First-principles data

When GeO2 (amorphous, glass) is measured, the Young's modulus is 43.3 GPa. When GeO2 (rutile, P42/mnm) is measured, the shear modulus is 150.9 GPa (293 K, Hill average of single-crystal elastic constants, ultrasonic pulse). According to r2SCAN+rVV10, GeO$_{2}$ (space group P$\bar{3}$m1) has a shear modulus of 51 GPa and a modulus of elasticity of 126 GPa.

Measurements on Mg2Si (Fm-3m) find a formation enthalpy of -67 kJ/mol. According to DFT (PBE), cubic Mg$_{2}$Si has a ΔE$_{f}$ of -0.16 eV/atom.

According to r2SCAN+U, VFe$_{3}$O$_{6}$ (space group P$\bar{1}$) has a volume per atom of 11.1 Å^3/atom.

In the lab, VO2 (P21/c) shows a density of 4.654 g/cm³. According to r2SCAN+U, VO2 (space group Imma) has a crystal density of 1.94 g/cm^3, an energy relative to competing phases of 141 meV per atom and a density of states at the Fermi level of 0.15 per eV per atom.